Simulation summary

ilmenite-type MnGeO₃
functional: r2SCAN+U
bulk modulus: 184 GPa

paramontroseite VO₂
functional: DFT-r2SCAN
bulk modulus: 88 GPa
measured: VO2 (monoclinic M1, P21/c): bulk modulus 194 GPa (single crystal, 300 K, single-crystal XRD equation of state)

DyMg (Pm-3m)
functional: DFT-r2SCAN
bulk modulus: 42 GPa

ilmenite-type MnSnO3 (R-3)
functional: DFT-r2SCAN
bulk modulus: 161 GPa
measured: MnSnO3 (perovskite structure, Pnma): bulk modulus 196 GPa (powder, isothermal, zero-pressure value from 7-20 GPa data, derivative assumed 4, static compression)

Mg₅GdSb₄ (P3̄m1)
functional: DFT-r2SCAN
bulk modulus: 48 GPa

Zn₂Si₂AsP₃ (C2)
functional: DFT-r2SCAN
bulk modulus: 89 GPa

RuInO₄ (P2₁/c)
functional: DFT-r2SCAN
bulk modulus: 200 GPa

CrZr3S6 (R-3)
functional: DFT-r2SCAN
bulk modulus: 57 GPa

RbLaSe₂O₆ (C2/c)
functional: r2SCAN+rVV10
bulk modulus: 41 GPa

Ni₉TaSb₂ (P4/mmm)
functional: DFT-r2SCAN
bulk modulus: 198 GPa

RbGaSn (P63/mmc)
functional: r2SCAN+rVV10
bulk modulus: 27 GPa

LiCs₂SbCl₆ (Fm3̄m)
functional: DFT-r2SCAN
bulk modulus: 23 GPa

Ti2Mn4Al3 (P-3m1), no spin
functional: DFT-r2SCAN
bulk modulus: 179 GPa

Ni₂Gd (Fd3̄m)
functional: DFT-r2SCAN
bulk modulus: 125 GPa

Ru2FeSi (R-3m)
functional: DFT-r2SCAN
bulk modulus: 260 GPa

Ir₃ZrSc₃ (R3̄), without spin polarization
functional: DFT-r2SCAN
bulk modulus: 157 GPa